When rhombohedral Mg<sub>2</sub>Cu<sub>3</sub>S<sub>4</sub>Te (R3m, #160) (-1.5% uniaxial strain along [0001]) is calculated with r²SCAN, the lowest Γ-point phonon frequency excluding acoustic modes (imaginary reported as negative) is 15.32 cm^-1.

When C2F6O3 (P-1) (at 1.5 GPa) is calculated with PET-OMat-S+D3(BJ) (machine-learned potential), the lowest Γ-point phonon frequency excluding acoustic modes (imaginary reported as negative) is 41.22 cm^-1.

We ran MACE-MPA-0 (machine-learned potential) on monoclinic Zn<sub>2</sub>Cd<sub>2</sub>SeTe<sub>3</sub> (C2, #5) (on the lattice of Zn2Cd2STe3) and found that its lowest Γ-point phonon frequency excluding acoustic modes (imaginary reported as negative) is 39.89 cm^-1.

We ran PBEsol on CaCo2O6 (P-31m) (+0.75% uniaxial strain along [11-20]) and found that its lowest Γ-point phonon frequency excluding acoustic modes (imaginary reported as negative) is 177.3 cm^-1.

We ran PET-OMAD-S (machine-learned potential) on tetragonal Ca<sub>4</sub>In (I4/m, #87) and found that its lowest Γ-point phonon frequency excluding acoustic modes (imaginary reported as negative) is 74.57 cm^-1.

We ran LDA on Cs2Sn2PSb (P3m1) and found that its lowest Γ-point phonon frequency excluding acoustic modes (imaginary reported as negative) is 37.69 cm^-1.

We ran MACE-MPA-0 (machine-learned potential) on wurtzite ZnTe (+2% biaxial strain in the (11-20) plane) and found that its lowest Γ-point phonon frequency excluding acoustic modes (imaginary reported as negative) is 43.75 cm^-1.

We ran r²SCAN on rhombohedral SrCaF<sub>4</sub> (R-3m, #166) and found that its lowest Γ-point phonon frequency excluding acoustic modes (imaginary reported as negative) is 118.4 cm^-1, its directionally averaged lattice thermal conductivity κ<sub>L</sub> at 300 K is 5.805 W/(m K), its κ<sub>L</sub> perpendicular to c at 300 K is 5.901 W/(m K), its c-axis phonon thermal conductivity κ<sub>ph</sub> at T = 300 K is 5.612 W/(m K) and its average lattice thermal conductivity of the isotopically pure crystal at 300 K is 5.817 W/(m K). In experiments on SrCaF4 (alloy, Fm-3m), the thermal conductivity is 3.38 W/(m K) (295 K).